Computed values

compound & symmetry & case & functional & remark & calculated band gap [eV] & observed \\
\hline
Mg2Zn3O5 & I-4m2 & - & BLYP & - & 1.6 & Zn0.6Mg0.4O (alloy, wurtzite, P63mc): optical gap = 4.35 eV (film, 298 K, approximate, excitonic absorption edge, barrier layers, optical transmittance) \\
ordered Cs$_{1.5}$Rb$_{0.5}$PdTe$_{0.5}$Se$_{1.5}$ & No. 1 & - & LDA & - & 0.7 & - \\
InGa2AlAs4 & Amm2 & - & PBEsol & - & 0.3 & - \\
anticotunnite Li$_2$O & - & - & DD-r2SCANH & - & 9.4 & Li2O (Fm-3m): optical gap = 6.6 eV (optical absorption) \\
cubic Hf3N4 & I-43d & +3% uniaxial strain along [110], other dimensions held & HSE06 & - & 1.9 & unstrained Hf3N4 (cubic Th3P4 type, I-43d): band gap = 1.8 eV (nearly direct; spectroscopy combined with theory, soft X-ray spectroscopy) \\
ZnSr$_3$N$_2$O & No. 123 & cell parameters taken from Ba$_3$ZnN$_2$O & LAK & - & 1.0 & - \\
GaPt$_2$LaGe & No. 107 & - & r²SCAN & - & 0.0 & - \\
RbO$_2$Cl & No. 63 & [001]–[100] shear strain: +1.8% & HSE06 & - & 4.3 & - \\
ordered Al$_{0.8}$Ga$_{0.2}$As & No. 44 & - & HISS+SOC & - & 2.2 & - \\
Y4ScAl5 & P4/mmm & - & HSE06 & - & 0.0 & - \\
ordered In$_{0.5}$Ga$_{0.5}$BP$_2$ & No. 38 & - & HISS & doubtful & 1.1 & - \\
Si2SnGe & Cc & -1% uniaxial strain along [001] & HSE06 & - & 0.9 & - \\